First-principles data

Task: estimate the DFT-r2SCAN result for cubic PdAl (space group Pm-3m) (in the unit cell of PdIn).
Answer: elastic constant C44 32.82 GPa, Poisson's ratio (Hill average) 0.297, longitudinal speed of sound in a polycrystal 3.620 km/s, transverse speed of sound in a polycrystal 1.945 km/s and elastic Debye temperature 248.9 K

Task: estimate the DFT-r2SCAN result for LiPd2Sn (space group Fm-3m).
Answer: elastic constant C44 59.18 GPa and Poisson's ratio (Hill average) 0.399

Task: estimate the PW91 result for rock-salt zirconium(III) nitride (space group Fm-3m).
Answer: elastic constant C44 119.5 GPa, Poisson's ratio (Hill average) 0.250, longitudinal speed of sound in a polycrystal 7.929 km/s, transverse speed of sound in a polycrystal 4.577 km/s and elastic Debye temperature 658.0 K
In the lab, ZrN (Fm-3m) shows a C44 of 138 GPa (295 K, neutron scattering), a Poisson's ratio of 0.25 and a Debye temperature of 515 K (calorimetric).

Task: estimate the MACE-MPA-0 (machine-learned potential) result for LiNbO3-type magnesium titanium trioxide (space group R3c).
Answer: elastic constant C44 63.31 GPa, Poisson's ratio (Hill average) 0.290, longitudinal speed of sound in a polycrystal 8.244 km/s, transverse speed of sound in a polycrystal 4.483 km/s and elastic Debye temperature 677.9 K
Measurements on MgTiO3 (R-3) find a Debye temperature of 687 K (from elastic constants, from the density and sound velocities measured by Liebermann). Measurements on MgTiO3 (ilmenite structure, R-3) find a longitudinal speed of sound of 8.38 km/s (polycrystal) and a transverse speed of sound of 4.49 km/s (polycrystal).

Task: estimate the EAM (force field) result for Zr4CoAg (space group I422).
Answer: elastic constant C44 38.32 GPa

Task: estimate the PET-OMat-S (machine-learned potential) result for ilmenite-type ZnSiO3 (space group R-3).
Answer: elastic constant C44 21.00 GPa

Q: What does DFT (LDA) give for trigonal Pb3SSe2 (space group P-3m1)?
A: The elastic constant C44 is 55.50 GPa, the Poisson's ratio (Hill average) is 0.257, the longitudinal speed of sound in a polycrystal is 3.561 km/s, the transverse speed of sound in a polycrystal is 2.036 km/s and the elastic Debye temperature is 227.0 K.

Q: What does PW91 give for MgGeN2 (space group P3m1)?
A: The elastic constant C44 is 51.03 GPa.

Task: estimate the LAK result for Ag (metallic silver).
Answer: elastic constant C44 40.03 GPa
As measured, it has a C44 of 45.3 GPa (single crystal, 298 K).

Task: estimate the DFT-PBEsol result for InN (indium mononitride) (remark: doubtful).
Answer: elastic constant C44 47.16 GPa, Poisson's ratio (Hill average) 0.328, Vickers hardness (empirical estimate) 7.997 GPa, longitudinal speed of sound in a polycrystal 5.454 km/s, transverse speed of sound in a polycrystal 2.761 km/s and elastic Debye temperature 370.4 K
In the lab, it shows a Vickers hardness of 11.2 GPa and a Debye temperature of 660 K (calorimetric, fit over narrow temperature range, heat capacity Debye fit). In the lab, InN (P63mc) shows a C44 of 55 GPa (film, grazing-incidence inelastic x-ray scattering).

Task: estimate the SevenNet-l3i5 (machine-learned potential) result for CsLaIrO4 (space group I4mm).
Answer: elastic constant C44 6.57 GPa

Q: What does PBE+U give for trigonal In2ScAlO4 (space group P-3m1) (remark: doubtful)?
A: The elastic constant C44 is 39.98 GPa, the Poisson's ratio (Hill average) is 0.284, the longitudinal speed of sound in a polycrystal is 6.103 km/s, the transverse speed of sound in a polycrystal is 3.353 km/s and the elastic Debye temperature is 467.4 K.

Task: estimate the SevenNet-l3i5 (machine-learned potential) result for tetragonal Fe8Co7Pt (space group P4/mmm).
Answer: elastic constant C44 122.4 GPa and Poisson's ratio (Hill average) 0.282

Q: What does EAM (force field) give for hexagonal FeCo2Ni (space group P-6m2)?
A: The elastic constant C44 is 50.95 GPa, the Poisson's ratio (Hill average) is 0.347, the longitudinal speed of sound in a polycrystal is 5.281 km/s, the transverse speed of sound in a polycrystal is 2.559 km/s and the elastic Debye temperature is 383.2 K.

Task: estimate the rigid-ion Morse (force field) result for trigonal SnSiO4 (space group P-3m1).
Answer: elastic constant C44 18.09 GPa

Q: What does MACE-MPA-0 (machine-learned potential) give for trigonal Ga2NAs (space group P3m1) (in the unit cell of Ga2NP)?
A: The elastic constant C44 is 30.25 GPa.